When AgBr (Fm-3m) is measured, the volume is 24.04 Å³/atom (diffraction). optB86b-vdW gives rock-salt silver(I) bromide a volume of 23.8 Å³/atom.
In the lab, AlVTe2O8 (P21/c) shows a band gap of 2.9 eV (UV-vis diffuse reflectance). DD-RSH-CAM with spin-orbit coupling gives AlVTe₂O₈ (P2₁/c) (at the r2SCAN+rVV10 geometry) a calculated least direct gap of 5.10 eV.
PBE predicts that bismuth silicon oxide (Bi₁₂SiO₂₀) (I23) has a calculated least direct gap of 2.72 eV.
AM05 gives orthorhombic silicon disulfide (remark: it relaxed far from the starting structure) a calculated least direct gap of 3.81 eV.
Measurements on SnS2 (P-3m1) find an electronic permittivity of 7.6 (in the basal plane, infrared reflectivity). r2SCAN+rVV10 predicts that 1T-tin(IV) sulfide has an electronic permittivity of 6.74.
Experimentally, Li2ZnSnSe4 (Pc) has a = 6.685, b = 7.03 Å (single crystal, 296 K, single-crystal X-ray diffraction, on the paper's own axes). vdW-DF3-opt2 gives Li2ZnSnSe4 (Pc) a lattice constant a of 6.735 Å, a lattice constant b of 7.061 Å, a lattice constant c of 10.695 Å and a cell angle β of 128.98 degrees.
Measurements on PbF2 (Fm-3m) find a volume of 18.02 Å³/atom (diffraction). AM05 predicts that β-lead(II) fluoride has a volume of 17.4 Å³/atom.
PBEsol gives caesium sulfate (Cs₂SO₄) (Pnma) (remark: the highest of several in any direction) a LO phonon at Γ of 1128 cm⁻¹.
Measurements on Co2MnGe (Fm-3m) find a saturation moment per atom of 1.27 μB (magnetisation measurement). r2SCAN0 predicts that Co2MnGe (Fm-3m) (remark: in its own antiferromagnetic order) has a net moment of 0.00 μB/atom.
HSE06 predicts that titanium tin carbide MAX phase has a volume of 14.7 Å³/atom.
Experimentally, EuS (Fm-3m) has a Debye temperature of 262 K (cubic). LDA predicts that rock-salt europium(II) sulfide has a longitudinal speed of sound of 4.43 km/s, a transverse speed of sound of 2.68 km/s and a Debye temperature of 303 K.
Measurements on LaB4 (P4/mbm) find a = 7.325, c = 4.181 Å (UB4 type, single crystal, 293 K, X-ray diffraction). r2SCAN gives lanthanum tetraboride (LaB₄) (P4/mbm) a lattice constant a of 7.321 Å and a lattice constant c of 4.187 Å.
Experiment gives Li2CO3 (C2/c) a volume of 9.88 Å³/atom (diffraction). HSE06 predicts that zabuyelite (Li2CO3) (C2/c) has a volume of 9.8 Å³/atom.
In the lab, RuP4 (P-1) shows a band gap of 0.64 eV (h, triclinic, powder, 400 to 550 K, thermal gap, twice the resistivity activation energy, resistivity vs temperature). r2SCANh gives β-RuP4 (P-1) a calculated band gap of 1.88 eV.
When Cs2AgBiCl6 (Fm-3m) is measured, the band gap is 2.8 eV (indirect). DD-RSH-CAM with spin-orbit coupling predicts that cesium silver bismuth chloride double perovskite (at the r2SCAN+rVV10 geometry) has a calculated band gap of 3.55 eV.
BEEF-vdW gives jadarite NaLiHSiB₃O₈ an energy of formation of -2.33 eV/atom.
Experimentally, Pd2ZrIn (Fm-3m) has a = 6.536 Å (L2_1 Heusler, polycrystal, powder XRD). optB88-vdW predicts that Pd₂ZrIn (Fm3̄m) has a lattice constant a of 6.616 Å.
Experimentally, SnGeS3 (P21/c) has a band gap of 2.23 eV. G₀W₀@r2SCAN gives SnGeS₃ (P2₁/c) (at the r2SCAN+rVV10 geometry) a calculated least direct gap of 2.70 eV.
In the lab, Ba3NiSb2O9 (P63mc) shows a volume of 14.15 Å³/atom (diffraction). HSE06+D3 gives Ba3NiSb2O9 (P63mc) a volume of 13.5 Å³/atom.
When Zn2SiO4 (R-3) is measured, a = 13.938, c = 9.31 Å (willemite). BEEF-vdW predicts that Zn2SiO4 (R-3) has a lattice constant a of 14.155 Å and a lattice constant c of 9.443 Å.
BEEF-vdW predicts that C15 NbCr₂ has a spin moment of Nb of 0.00 μB and a spin moment of Cr of 0.00 μB.
In experiments on UO2 (Fm-3m), the volume is 13.63 Å³/atom (diffraction). MACE-MPA-0 (a learned potential that was trained on PBE), at its own relaxed structure and not DFT's predicts that urania (UO₂) (Fm3̄m) has a volume of 13.2 Å³/atom.
B3LYP gives antifluorite potassium telluride a calculated band gap of 3.22 eV.
Measurements on GeO2 (P42/mnm) find a shear modulus of 150 GPa (tetragonal), a Young's modulus of 378 GPa (tetragonal, isotropic average), a Poisson's ratio of 0.26 (tetragonal, isotropic average), a C11 of 337.2 GPa (rutile structure, 298 K), a C12 of 188.2 GPa (single crystal, ultrasonics) and a C13 of 187.4 GPa (single crystal, ultrasonics). PBE0 gives rutile GeO2 (P42/mnm) an isotropic shear modulus of 151 GPa, an isotropic Young's modulus of 379 GPa, an isotropic Poisson's ratio of 0.253, an elastic constant C11 of 333 GPa, an elastic constant C12 of 182 GPa and an elastic constant C13 of 185 GPa.